Simulation summary

When MgMoO4 in C2/m is calculated with DFT (PBE), the density ρ is 2.58 g/cm³, the energy above the lowest-energy combination of other phases is -30 meV atom⁻¹ and the cohesive energy is 5.72 eV atom⁻¹.
We ran r2SCAN meta-GGA on LaCd2 in P6/mmm and found that its shear modulus is 24 GPa and its Young's modulus is 61 GPa.
We ran r²SCAN+U on NiGaVO5 in C2/c and found that its energy of the lowest non-ferromagnetic order relative to the ferromagnetic state is -6 meV per magnetic atom.
When hexagonal CsAlF4 in P-62m is calculated with HSE06 hybrid DFT, the V/N is 16 Å³/atom. In experiments on it, the volume is 16.12 Å³/atom (diffraction).
We ran r2SCAN meta-GGA on Yb2Pb in P6_3/mmc and found that its total magnetic moment per atom is 0.0 μB/atom.
When NdPb5Sb4 in R-3m is calculated with r²SCAN+rVV10, the density ρ is 8.48 g/cm³, the energy above the lowest-energy combination of other phases is 104 meV atom⁻¹ and the density of states at the Fermi energy is 0.38 per eV per atom.
When LiCr2AsO6 in R3 is calculated with r²SCAN+U, the E_form is -2.0 eV atom⁻¹.
We ran r²SCAN+rVV10 on RbAuTe in P213 and found that its total magnetic moment per atom is 0.0 μB/atom.
We ran r2SCAN meta-GGA on Ag2ZnSiO4 in Pc and found that its computed smallest direct gap is 1.14 eV.
When BaPt3Au2 in P6/mmm is calculated with r2SCAN meta-GGA, the E_form is -0.6 eV atom⁻¹.
When Sr2MnH7 in P4_2nm is calculated with the learned potential PET-OMATPES, at its own relaxed structure and not DFT's, the MLIP-optimized volume is 11.19 Å³/atom, the formation energy after relaxation with a machine-learned potential only is -0.436 eV atom⁻¹ and the E_hull (ML potential only, no DFT relaxation) is 36 meV atom⁻¹.
When Hf3Ta2Pt3 in P6_3/mcm is calculated with DFT (PBE), the total magnetic moment per atom is 0.0 μB/atom.
We ran r2SCAN meta-GGA on KNbF6 in Fm-3m and found that its density ρ is 2.17 g/cm³, its energy above the lowest-energy combination of other phases is 14 meV atom⁻¹ and its cohesive energy is 4.96 eV atom⁻¹.
We ran r²SCAN+rVV10 on BaZn2Si2 in I4/mmm and found that its density ρ is 5.34 g/cm³, its energy above the lowest-energy combination of other phases is -21 meV atom⁻¹, its cohesive energy is 3.42 eV atom⁻¹ and its density of states at the Fermi energy is 0.16 per eV per atom.
When NaCl-type GdP is calculated with DFT (PBE), the E_form is -1.6 eV atom⁻¹.
When Sr2ZnAs2 in Pmmn is calculated with r2SCAN meta-GGA, the density ρ is 4.78 g/cm³, the energy above the lowest-energy combination of other phases is -61 meV atom⁻¹ and the cohesive energy is 3.31 eV atom⁻¹.
When 1T-PtS2 is calculated with r²SCAN+rVV10, the computed smallest direct gap is 1.03 eV.
When BaCdAsF in P4/nmm is calculated with HSE06 hybrid DFT, the computed band gap is 1.6 eV.
When Rb2Mn3S4 in Ibam is calculated with r²SCAN+rVV10, the density ρ is 3.56 g/cm³, the energy above the lowest-energy combination of other phases is -80 meV atom⁻¹ and the cohesive energy is 4.02 eV atom⁻¹. Experiment gives it a density of 3.37 g/cm³ (orthorhombic, Cs2Mn3S4 type, single crystal, pycnometry).
When Eu2HIF2 in P-3m1 is calculated with r²SCAN+U, with Eu²⁺ and U = 5 eV, the lowest-lying empty 4f level position calculated with r2SCAN + Hubbard U is 11.6 eV and the r2SCAN+U energy of the highest occupied 4f state is 1.0 eV.
When spinel CdFe2O4 in Fd-3m is calculated with r2SCAN meta-GGA, the largest site-resolved magnetic moment is 3.91 μ_B, the saturation magnetization is 0.00 T and the energy of the lowest non-ferromagnetic order relative to the ferromagnetic state is -56 meV per magnetic atom.
We ran DFT (PBE) on LuRu in Pm-3m and found that its V/N is 19 Å³/atom. Measurements on it find a volume of 18.45 Å³/atom (diffraction).
When CsCl-type CaTl is calculated with DFT (PBE), the V/N is 30 Å³/atom. In experiments on it, the volume is 28.47 Å³/atom (diffraction).
When MgBeAl2 in Cmcm is calculated with r2SCAN meta-GGA, the E_form is 0.0 eV atom⁻¹.